First-principles data

Ge2SbScTe5 [P3m1] (+1.5% biaxial strain in the (0001) plane) was studied in GLLB-SC, where its theoretical bandgap equals 0.67 eV.
Within rev-vdW-DF2, Mo2S3Se [Imm2] (remark: doubtful) is found to have an average electron effective mass of 0.59 m₀.
Ga2SeS [P63mc] (-1% biaxial strain in the (0001) plane) was studied in r2SCAN+D4, where its average electron effective mass equals 0.50 m₀.
AsGa3InP3 [P3m1] was studied in PBE+D3, where its theoretical smallest valence-to-conduction band gap at the same k-point equals 0.769 eV.
AsCd4Cl2P [P1] was studied in PBEsol, where its total energy with respect to the Pm configuration with 46% unlike-atom pairs equals -41.81 meV atom⁻¹.
Within r2SCAN, IrO2 [P42/mnm] is found to have a volume of 10.8 Å^3/atom. In experiments on IrO2 (P42/mnm), the volume is 10.68 Å³/atom (diffraction).
Within r2SCAN, In4GaYN6 [Cm] is found to have an average electron effective mass of 0.13 m₀.
AlMo [Cmmm] was studied in PBEsol, where its volume equals 14.9 Å^3/atom.
AlTa [Cmmm] was studied in r2SCAN (remark: doubtful), where its mean carrier speed at the Fermi energy equals 6.127 10⁵ m/s.
FK2O3P [Pnma] (-1.2% uniaxial strain along [100]) was studied in LDA, where its theoretical bandgap equals 4.46 eV.
CoNi3 [R-3m] was studied in WC, where its net spin moment equals 0.86 μ_B/atom. As measured, Co0.25Ni0.75 (alloy, fcc, Fm-3m) has a saturation moment per atom of 0.876 μB (298 K).
Within GFN1-xTB (tight binding), O2Ti [P3221] (+1.6% biaxial strain in the (0001) plane) is found to have a total energy per atom referenced to zero strain of 1.605 meV atom⁻¹ and a direction-averaged in-plane stress σ_ip (positive for tension) of 0.948 GPa.